Computed values

According to PBEsol, CdHg2SSe2 in No. 36 has an E_form of -0.33 eV/atom.

At the r²SCAN level, Br2Cs2K2O in No. 139 (remark: doubtful) shows a directionally averaged hole effective mass (harmonic mean) of 1.865 m0.

At the HSE06 level, Mg2C3 in Pnnm (+6.75% shear strain between [001] and [010]) shows a theoretical electronic band gap of 2.49 eV.

At the PBEsol level, double perovskite Ca3O6W shows a low-frequency dielectric constant of 26.7. When it is measured, the static permittivity is 15.3 (polycrystal, microwave dielectric measurement).

According to PBEsol+DMFT, La2NiZn in No. 38 (at 3 gigapascals) has a largest paramagnetic-state d-shell local moment at long times of 0.050 μ_B, a largest equal-time local magnetic moment of any d shell of 1.006 μ_B and a ratio of the quasiparticle effective mass to the band mass of 1.062.

According to LDA, L12 Pd3Sn in Pm-3m has a mean atomic volume of 15.3 A^3/atom. When it is measured, the volume is 15.71 Å³/atom (diffraction).

According to PBEsol+DMFT, CoAsS in Pmn21 has a largest paramagnetic-state d-shell local moment at long times of 0.060 μ_B and a largest equal-time local magnetic moment of any d shell of 1.322 μ_B.

At the r²SCAN level, CGeTi2 in No. 160 shows a unit-cell parameter a of 3.066 angstrom, a cell length c of 19.66 angstrom, a mass density of 5.615 g/cc and a mean nearest-neighbor separation of 2.271 angstrom. Experiment gives CGeTi2 (H-phase, hexagonal, P63/mmc) a density of 5.64 g/cm³ (X-ray).

At the MACE-MPA-0 (machine-learned potential) level, AlGaPdRu in No. 216 shows a Voigt–Reuss–Hill shear modulus of 69.67 GPa, a modulus of elasticity (Hill average) of 186.5 GPa, an elastic stiffness constant C11 of 260.7 GPa, an elastic stiffness constant C12 of 158.6 GPa, an elastic stiffness constant C44 of 85.78 GPa and a Poisson's ratio (Hill) of 0.339.

At the PBEsol level, FeNi2RuY4 in No. 139 (under biaxial strain of -1.5% in the (110) plane) shows a mean atomic volume of 18.1 A^3/atom.

According to DD-RSH-CAM, ordered Na0.5K0.5H in No. 160 has a theoretical electronic band gap of 5.48 eV.

According to r²SCAN, Ag2ZnSiSe2S2 in Pc has a mean atomic volume of 22.4 A^3/atom.

At the PBEsol+D3(BJ) level, ordered InAs0.2Sb0.8 in No. 82 shows an E_form of -0.02 eV/atom.

According to BEEF-vdW, IrSbTe in Pca21 (remark: doubtful) has a directionally averaged hole effective mass (harmonic mean) of 0.294 m0.

According to r2SCAN0, O3ScY in No. 74 (at 10 gigapascals) has a theoretical electronic band gap of 6.60 eV. Experimentally, O3ScY (amorphous) has a band gap of 6.0 eV (film).

According to optB88-vdW, VHf2S3Se3 in P3m1 has a theoretical electronic band gap of 0.00 eV.